| crystal | symmetry | case | observed | theory | result |
|---|---|---|---|---|---|
| monoclinic GaAl2Cr6C3 | C2/m | - | - | DFT (r2SCAN) | magnetic moment 0.4 μB per atom |
| D03 Fe3Ge | - | +2.4% axial strain in the [111] direction | unstrained Fe3Ge (Pm-3m): ordered moment = 2.2 μB (for Fe, magnetization and Mossbauer spectroscopy) | DFT (r2SCAN) | DOS near EF (about ±0.2 eV) 0.818 states/eV per atom; average electron speed at the Fermi level 3.415 10⁵ m/s; spin polarization near EF -53.71 %; largest atomic spin magnetic moment 2.721 μ_B; ΔE vs. the undeformed cell 4.471 meV atom⁻¹; uniaxial stress σ (positive in tension) 4.896 GPa |
| ilmenite SnZnO3 | - | under biaxial strain of +3% in the (0001) plane, other dimensions fixed | - | DFT (r2SCAN) | ΔE vs. the undeformed cell 27.59 meV atom⁻¹; mean in-plane stress σ∥ (positive = tensile) 12.04 GPa |
| La3H2FCl6 | Cm | - | - | HSE06+D3(BJ) | volume 22 Å^3/atom |
| rhombohedral GaCuPdBa | R3m | -3% (0001) biaxial strain | - | DFT (PBEsol) | calculated bandgap 0.0 eV |
| B2NP | P-4m2 | +3% biaxial strain in the (110) plane, other dimensions held | - | RS-DDH | calculated min. direct gap 2.155 eV |
| Pb4SSe2Te | R3m | +1.5% biaxial strain in the (11-20) plane | - | DFT (PBEsol) | calculated bandgap 0.2 eV |
| tetragonal CuRhZn2 | P4mm | - | - | RPA@r2SCAN | enthalpy of formation -0.2 eV per atom |